DFT results

## HfTi3N4 in C2/m, (001) biaxial strain, ε = +3%
DFT-r2SCAN results
cell length a: 10.40 angstrom
b lattice parameter: 3.147 angstrom
unit-cell edge length c: 5.219 angstrom
theoretical density: 7.467 g/cm³
mean nearest-neighbour (NN) spacing: 2.123 angstrom
shortest N–neighbor distance in the first coordination shell: 2.085 angstrom

## SnSi4C5 in R3m, pressure: 3 GPa
DFT-PBE results
cell length a: 3.177 angstrom
unit-cell edge length c: 39.22 angstrom
theoretical density: 4.229 g/cm³
mean nearest-neighbour (NN) spacing: 1.901 angstrom
shortest C–neighbor distance in the first coordination shell: 1.842 angstrom
longest C–neighbour distance in the first coordination sphere: 2.058 angstrom

## C54 TiSi2 in Fddd
DFT-PBEsol results
cell length a: 4.762 angstrom
b lattice parameter: 8.182 angstrom
unit-cell edge length c: 8.498 angstrom
theoretical density: 4.174 g/cm³
mean nearest-neighbour (NN) spacing: 2.523 angstrom
min. NN distance for Ti: 2.535 angstrom
lab value: a = 4.8, b = 8.27, c = 8.55 Å (quoted from Rosenkranz and Frommeyer, on the paper's own axes), density = 4.07 g/cm³

## Si3CGe2 in Cm
DFT-PBEsol results
cell length a: 15.86 angstrom
b lattice parameter: 3.624 angstrom
unit-cell edge length c: 7.362 angstrom
theoretical density: 3.905 g/cm³
mean nearest-neighbour (NN) spacing: 2.110 angstrom
β (conventional cell): 103.9 degrees

## LaYCr2O6 in R3, at 7.5 GPa
DFT-PBE results
cell length a: 5.446 angstrom
unit-cell edge length c: 12.97 angstrom
theoretical density: 6.395 g/cm³
mean nearest-neighbour (NN) spacing: 2.021 angstrom
shortest Y–neighbor distance in the first coordination shell: 2.239 angstrom
longest Y–neighbour distance in the first coordination sphere: 2.500 angstrom

## TaNi9Al2 in P4/mmm
DFT-PBE results
cell length a: 3.608 angstrom
unit-cell edge length c: 10.68 angstrom

## Ni2B in I4/mcm
DFT-PBEsol results
cell length a: 4.920 angstrom
unit-cell edge length c: 4.208 angstrom
theoretical density: 8.358 g/cm³
mean nearest-neighbour (NN) spacing: 2.108 angstrom
lab value: a = 4.989, c = 4.246 Å (CuAl2 type, X-ray powder diffraction), density = 7.9 g/cm³ (CuAl2 type)

## Hg4SSeTe2 in Pm, pressure: 1.5 GPa
DFT-PBE results
cell length a: 6.301 angstrom
b lattice parameter: 4.465 angstrom
unit-cell edge length c: 8.950 angstrom
theoretical density: 7.707 g/cm³
mean nearest-neighbour (NN) spacing: 2.671 angstrom
average distance from the Hg site to its 4 nearest neighbors: 2.740 angstrom

## CoIr2NiSi4 in Pm, pressure: 12 GPa
DFT-PBE results
cell length a: 5.428 angstrom
b lattice parameter: 2.983 angstrom
unit-cell edge length c: 6.167 angstrom
theoretical density: 10.22 g/cm³
mean nearest-neighbour (NN) spacing: 2.314 angstrom
shortest Si–neighbor distance in the first coordination shell: 2.276 angstrom

## B27 TiSi
DFT-PBEsol results
cell length a: 6.452 angstrom
b lattice parameter: 3.621 angstrom
unit-cell edge length c: 4.963 angstrom
theoretical density: 4.350 g/cm³
mean nearest-neighbour (NN) spacing: 2.467 angstrom
lab value: a = 6.55, b = 3.64, c = 4.99 Å (published cell of synthetic TiSi, on the paper's own axes), density = 4.21 g/cm³ (X-ray)

## cubic BaSnO3 in Pm-3m
DFT-PBEsol results
cell length a: 4.125 angstrom
theoretical density: 7.194 g/cm³
mean nearest-neighbour (NN) spacing: 2.233 angstrom
lab value: a = 4.101 Å (cubic perovskite, powder, X-ray diffraction), density = 7.232 g/cm³ (perovskite type, X-ray cell volume)

## Bi2Sb2S3Te3 in R3m
PBE+D3(BJ) results
cell length a: 4.135 angstrom
unit-cell edge length c: 57.11 angstrom
theoretical density: 6.718 g/cm³
mean nearest-neighbour (NN) spacing: 2.913 angstrom
shortest Bi–neighbor distance in the first coordination shell: 2.766 angstrom
longest Bi–neighbour distance in the first coordination sphere: 3.027 angstrom

## Co3NiCu3Zn in P-6m2, pressure: 8 GPa
DFT-PBEsol results
cell length a: 4.914 angstrom
unit-cell edge length c: 4.085 angstrom
theoretical density: 9.553 g/cm³
mean nearest-neighbour (NN) spacing: 2.436 angstrom
shortest Cu–neighbor distance in the first coordination shell: 2.428 angstrom
longest Cu–neighbour distance in the first coordination sphere: 2.497 angstrom

## γ-Nb4N3 in I4/mmm, (110) biaxial strain, ε = -1.5%
DFT-PBE results
cell length a: 4.394 angstrom
unit-cell edge length c: 8.521 angstrom
theoretical density: 8.354 g/cm³
mean nearest-neighbour (NN) spacing: 2.151 angstrom
shortest N–neighbor distance in the first coordination shell: 2.130 angstrom
longest N–neighbour distance in the first coordination sphere: 2.197 angstrom
lab value: unstrained Nb4N3 (γ, I4/mmm): a = 4.386, c = 8.683 Å; unstrained NbN0.75 (alloy, γ, I4/mmm): density = 8.32 g/cm³ (pycnometric)

## InGaTeSe in P2/m
DFT-r2SCAN results
cell length a: 7.172 angstrom
b lattice parameter: 4.180 angstrom
unit-cell edge length c: 10.34 angstrom
theoretical density: 6.288 g/cm³
mean nearest-neighbour (NN) spacing: 2.886 angstrom
β (conventional cell): 90.44 degrees

## Pt4GeSi3 in Pmc2_1, uniaxially strained by -2% along [010]
DFT-r2SCAN results
cell length a: 3.661 angstrom
b lattice parameter: 11.79 angstrom
unit-cell edge length c: 5.688 angstrom
theoretical density: 12.67 g/cm³
mean nearest-neighbour (NN) spacing: 2.425 angstrom
shortest Ge–neighbor distance in the first coordination shell: 2.485 angstrom

## Ge4Si in C2/m, (100) biaxial strain, ε = -0.8%
DFT-PBE results
cell length a: 13.36 angstrom
b lattice parameter: 4.004 angstrom
unit-cell edge length c: 9.797 angstrom
theoretical density: 4.621 g/cm³
mean nearest-neighbour (NN) spacing: 2.436 angstrom
shortest Si–neighbor distance in the first coordination shell: 2.375 angstrom

## Cr2Te2O7 in Imma
PBE+U results
cell length a: 7.465 angstrom
b lattice parameter: 10.27 angstrom
unit-cell edge length c: 7.361 angstrom

## Pb2SbVO6 in Amm2
DFT-PBEsol results
cell length a: 8.066 angstrom
b lattice parameter: 5.626 angstrom
unit-cell edge length c: 5.681 angstrom
theoretical density: 8.799 g/cm³
mean nearest-neighbour (NN) spacing: 2.064 angstrom
shortest O–neighbor distance in the first coordination shell: 1.928 angstrom

## CuBiOTe in P4/nmm, (001) biaxial strain, ε = -0.5%
DFT-PBE results
cell length a: 4.040 angstrom
unit-cell edge length c: 9.786 angstrom
theoretical density: 8.651 g/cm³
mean nearest-neighbour (NN) spacing: 2.520 angstrom
shortest Bi–neighbor distance in the first coordination shell: 2.370 angstrom
longest Bi–neighbour distance in the first coordination sphere: 2.370 angstrom
lab value: unstrained CuBiOTe (P4/nmm): a = 4.04, c = 9.52 Å (powder)

## SnSiO4 in Pmn2_1, (001) biaxial strain, ε = +1.2%
DFT-PBE results
cell length a: 3.023 angstrom
b lattice parameter: 9.298 angstrom
unit-cell edge length c: 4.420 angstrom
theoretical density: 5.635 g/cm³
mean nearest-neighbour (NN) spacing: 1.878 angstrom
shortest Si–neighbor distance in the first coordination shell: 1.778 angstrom

## Sr2AlTaO6 in P4/mmm, (001) biaxial strain, ε = -1%
DFT-PBEsol results
cell length a: 3.885 angstrom
unit-cell edge length c: 7.852 angstrom
theoretical density: 6.714 g/cm³
mean nearest-neighbour (NN) spacing: 2.073 angstrom
shortest Ta–neighbor distance in the first coordination shell: 1.942 angstrom
longest Ta–neighbour distance in the first coordination sphere: 1.969 angstrom

## Na3FeO3 in P21/c
PBE+U results
cell length a: 5.859 angstrom
b lattice parameter: 12.74 angstrom
unit-cell edge length c: 6.229 angstrom
β (conventional cell): 121.8 degrees
lab value: a = 5.799, b = 12.659 Å (single crystal, single-crystal X-ray diffraction, on the paper's own axes)

## LiLa4MnO8 in Cmmm
PBE+U results
cell length a: 5.405 angstrom
b lattice parameter: 12.93 angstrom
unit-cell edge length c: 5.405 angstrom

## SrPbAsI in Pmm2
DFT-PBEsol results
cell length a: 4.329 angstrom
b lattice parameter: 5.101 angstrom
unit-cell edge length c: 8.090 angstrom
theoretical density: 4.616 g/cm³
mean nearest-neighbour (NN) spacing: 2.931 angstrom
shortest I–neighbor distance in the first coordination shell: 3.174 angstrom

## SnSi3 in P-4m2, (110) biaxial strain, ε = -1%
DFT-PBE results
cell length a: 4.059 angstrom
unit-cell edge length c: 5.732 angstrom
theoretical density: 3.570 g/cm³
mean nearest-neighbour (NN) spacing: 2.446 angstrom
shortest Sn–neighbor distance in the first coordination shell: 2.570 angstrom
longest Sn–neighbour distance in the first coordination sphere: 2.570 angstrom

## IrAl3 in R-3m, uniaxially strained by -2.4% along [1-100]
DFT-r2SCAN results
cell length a: 2.830 angstrom
unit-cell edge length c: 25.31 angstrom
theoretical density: 7.636 g/cm³
mean nearest-neighbour (NN) spacing: 2.611 angstrom
shortest Al–neighbor distance in the first coordination shell: 2.560 angstrom
longest Al–neighbour distance in the first coordination sphere: 2.894 angstrom

## MgPbZnS3 in Imm2, pressure: 6 GPa
DFT-PBE results
cell length a: 3.694 angstrom
b lattice parameter: 5.516 angstrom
unit-cell edge length c: 11.30 angstrom
theoretical density: 5.669 g/cm³
mean nearest-neighbour (NN) spacing: 2.536 angstrom
shortest Mg–neighbor distance in the first coordination shell: 2.501 angstrom

## MgCdZn2S4 in P3m1, ordered, space group P3m1, 40% unlike pairs
DFT-r2SCAN results
cell length a: 3.936 angstrom
unit-cell edge length c: 12.96 angstrom
theoretical density: 3.779 g/cm³
mean nearest-neighbour (NN) spacing: 2.376 angstrom

## Al3B5N8 in Amm2
r²SCAN+D3(BJ) results
cell length a: 2.665 angstrom
b lattice parameter: 13.75 angstrom
unit-cell edge length c: 9.486 angstrom
theoretical density: 2.360 g/cm³
mean nearest-neighbour (NN) spacing: 1.507 angstrom
shortest B–neighbor distance in the first coordination shell: 1.422 angstrom

## SnSbF in P-6m2, pressure: 4 GPa
PBE+D3(BJ) results
cell length a: 4.471 angstrom
unit-cell edge length c: 3.359 angstrom
theoretical density: 7.411 g/cm³
mean nearest-neighbour (NN) spacing: 2.747 angstrom
shortest F–neighbor distance in the first coordination shell: 2.581 angstrom
longest F–neighbour distance in the first coordination sphere: 2.581 angstrom

## BaAl2SnO6 in P4/mmm
DFT-PBEsol results
cell length a: 3.799 angstrom
unit-cell edge length c: 7.388 angstrom
theoretical density: 6.323 g/cm³
mean nearest-neighbour (NN) spacing: 2.009 angstrom